DFT results

[r2SCAN meta-GGA] Al6N5P [P3m1], -2% biaxial strain in the (0001) plane: volume = 11.4 Å³/atom
[PBE+D3] ordered ZnSe0.5Te0.5 [P3m1], -0.5% biaxial strain in the (11-20) plane: volume = 26.3 Å³/atom
[GGA-PBEsol] kyanite (Al2SiO5) [P-1], +1.5% uniaxial strain along [001]: volume = 9.3 Å³/atom; vs measured: unstrained Al2SiO5 (P-1): volume = 9.19 Å³/atom (diffraction)
[GGA-PBE] KLaSTe [R3m]: volume = 34.2 Å³/atom
[PET-OMat-S (machine-learned potential)] Mn2PtPd5 [P4/mmm]: volume = 15.1 Å³/atom
[DFT-LDA] Bi2PbSnO6 [R-3]: volume = 15.6 Å³/atom
[GGA-PBEsol] WHfSi2O8 [Imm2], -1% biaxial strain in the (001) plane: volume = 9.6 Å³/atom
[PBE+D3] ordered Sn0.5Si0.5C [P-4m2], -1.5% biaxial strain in the (110) plane (remark: doubtful): volume = 12.8 Å³/atom
[SevenNet-l3i5 (machine-learned potential)] InGa2AlO6 [Cm], +0.5% biaxial strain in the (100) plane: volume = 11.6 Å³/atom
[MACE-MPA-0 (machine-learned potential)] Na [Im-3m]: volume = 36.6 Å³/atom; vs measured: volume = 37.71 Å³/atom (5 K, diffraction)
[GGA-PBE] SrMgF4 [P4/mmm]: volume = 13.5 Å³/atom; vs measured: SrMgF4 (P21): volume = 13.20 Å³/atom (150 K, diffraction)
[DFT-LDA] PbMgSe2 [Cm]: volume = 24.7 Å³/atom
[GGA-PBE] Ca2SbCl [P3m1]: volume = 34.8 Å³/atom
[DFT-LDA] Ge4S2SeTe [Pm], +2% biaxial strain in the (001) plane: volume = 21.9 Å³/atom
[GGA-PBEsol] Zr3NbN4 [Cmmm]: volume = 11.4 Å³/atom
[SevenNet-0 (machine-learned potential)] Sc2O2Se [I4/mmm]: volume = 15.0 Å³/atom